Calculated properties

PBE predicts that Cr1 Ge3 La1 (space group #194) has a net magnetization of 0.25 μB/atom. When Cr1 Ge3 La1 (P63/mmc) is measured, the saturation moment per atom is 0.25 μB (hexagonal).